Calculated properties

| Formula | Symmetry | Functional | Remark | Computed band gap [eV] | expt. |
|---|---|---|---|---|---|
| Ga3HfCl7 | Cm | r2SCAN+rVV10 | - | 2.9 | - |
| La2GeS5 | P21/c | DFT-HSE06 | - | 3.0 | - |
| V2O3F3 | P1 | DFT-HSE06 | - | 2.8 | - |
| Na2PaTaN4 | P2/m | DFT-HSE06 | - | 1.9 | - |
| V2Os3Si2 | R3m | DFT-r2SCAN | - | 0.0 | - |
| RbTl3Ce2S6 | C2/m | DFT-HSE06 | - | 1.2 | - |
| La9In5S21 | R3 | DFT-r2SCAN | - | 2.3 | - |
| Ca2Ta2O7 | Cmcm | DFT-HSE06 | - | 4.4 | - |
| KNbOBr2Cl2 | C2 | DFT-HSE06 | - | 3.0 | - |
| MoPO4 | Cmcm | DFT-HSE06 | - | 3.6 | - |
| K2Cd3Cl8 | C2/m | r2SCAN+rVV10 | - | 4.3 | - |
| Cs2SeO3 | P-3m1 | DFT-r2SCAN | - | 4.6 | - |
| CoAsS | Pca21 | DFT-HSE06 | - | 1.8 | band gap = 0.75 eV (cobaltite, 298 K) |
| PdGeSe3 | C2/m | DFT-HSE06 | - | 1.6 | - |
| GaIrS | Pmn21 | DFT-HSE06 | - | 1.3 | - |
| zincospiroffite (Zn2Te3O8) | - | GW (G₀W₀@r2SCAN) | - | 5.4 | band gap = 3.75 eV (single crystal, optical absorption) |
| CoMn2RuN4 | P1 | DFT-r2SCAN | - | 0.0 | - |
| C14H8Cl2N2O2 | P21/c | DFT-HSE06 | - | 3.2 | - |
| PtS6Cl2 | P-1 | DFT-HSE06 | - | 2.6 | - |
| DyHg3 | P63/mmc | DFT-r2SCAN | 4f levels left out | 0.0 | - |
| RaFe2OS2 | Pmmn | DFT-HSE06 | - | 3.0 | - |
| MgNi2(PO4)2 | C2/c | r2SCAN+U | - | 3.5 | - |
| C12H6O4S2 | P21/c | DFT-HSE06 | - | 3.0 | - |
| MnTa2O6 | P-31m | DFT-HSE06 | - | 4.2 | - |